Calculated properties

According to r2SCAN, ScZn2SbSO5 in P1 has an average high-frequency dielectric constant of 4.963 and a polarization-averaged long-wavelength refractive index of 2.228.
According to r2SCAN, Cu2GeO3 in Cc has a theoretical smallest direct gap of 0.468 eV.
At the SOGGA level, LaLuO3 in P-6m2 shows an E_form of -3.2 eV atom⁻¹.
According to HSE06+D3, antimonselite (Sb2Se3) has a lowest zone-center optical phonon frequency (negative if imaginary) of 15.10 cm-1.
At the CHGNet 0.3.0 (machine-learned potential) level, AsLa2P4Sc3 in Imm2 (remark: without LO-TO splitting) shows a highest optical phonon frequency at Γ of 256 cm-1.
According to r2SCAN, Cl6Cs2KRh in Fm-3m has a CBM effective mass of 0.97 m0.
According to PBEsol, Sr3V2O8 in R-3m (-3% biaxial strain in the (10-10) plane) (remark: without LO-TO splitting) has a highest optical phonon frequency at Γ of 925 cm-1.
At the r2SCAN level, Rh2Au3 in I4/mmm shows an E_form of 0.2 eV atom⁻¹.
At the r2SCAN level, O4Sc4Se3 in Amm2 (remark: doubtful) shows a CBM effective mass of 0.09 m0.
At the r2SCAN level, ordered Cd0.75Zn0.25Se0.75Te0.25 in Cm (-1.5% [100] uniaxial strain) shows an elastic strain energy of 0.984 meV per atom and a uniaxial stress (tension positive) of -0.726 GPa.
At the MACE-MPA-0 (machine-learned potential) level, CaY2O4 in Cmcm shows an E_form of -3.5 eV atom⁻¹.
According to PBEsol+DMFT, ilmenite-type LiNbO3 in R-3 (+1% biaxial strain in the (11-20) plane) has a theoretical electronic band gap of 5.1 eV. In experiments on unstrained LiNbO3 (R3c), the band gap is 4.0 eV (approximate value).
At the HSE06 level, scheelite-type BaWO4 in I41/a shows a theoretical electronic band gap of 6.2 eV.
At the r2SCAN level, Al2AsGaP2 in P3m1 (pressure: 0.5 GPa) shows a lowest zone-center optical phonon frequency (negative if imaginary) of 70.67 cm-1, a mean phonon thermal conductivity κph at a temperature of 300 K of 47.48 W/mK, a lattice thermal conductivity perpendicular to the c axis at 300 K of 53.00 W/mK, a lattice contribution to the c-axis thermal conductivity at 300 K of 36.42 W/mK and a directionally averaged lattice thermal conductivity at 300 K without isotope scattering of 48.25 W/mK.
According to BEEF-vdW, ordered Ga0.25Al0.75P0.5Sb0.5 in Cm (remark: doubtful) has a harmonic average of the effective mass of holes over crystal directions of 0.197 m0.
At the PBEsol level, Ga5Hf2Zn in Cmmm shows a volume of 17 Å^3/atom.
At the PBEsol level, ordered Zr0.5Hf0.5GeO4 in Immm (pressure: 5 GPa) shows a lowest zone-center optical phonon frequency (negative if imaginary) of -63.42 cm-1.
At the r2SCAN+D3(BJ) level, PtS4Se2Te2Ti3 in P1 (remark: without LO-TO splitting) shows a highest optical phonon frequency at Γ of 379 cm-1.
According to HISS, BaBr2Ca2I4 in C2 has a theoretical electronic band gap of 5.5 eV.
According to HSE12s, Cs2F4InRb in P2/m has a theoretical smallest direct gap of 4.359 eV, a shear modulus (VRH average) of 9.43 GPa, a VRH-averaged elastic modulus E of 25.35 GPa, a Voigt-Reuss-Hill Poisson ratio ν_VRH of 0.344, an aggregate compressional wave velocity VP of 2.949 km/s and a transverse acoustic velocity vT in polycrystalline form of 1.438 km/s.
According to HSE06, scheelite CaO4W (pressure: 3 GPa) has a volume of 13 Å^3/atom. As measured, CaO4W (I41/a) at ambient pressure has a volume of 13.04 Å³/atom (298 K, diffraction).
According to HISS, ReRh2 in Immm has a theoretical electronic band gap of 0.0 eV.
At the r2SCAN+D3(BJ) level, Mo3S7SnTe in P3m1 (remark: without LO-TO splitting) shows a highest optical phonon frequency at Γ of 448 cm-1.
At the WC level, MoRhRuW in Pmmm shows a density of states within about 0.2 eV of the Fermi energy of 0.795 states/eV per atom and an average Fermi velocity of 5.704 10⁵ m/s.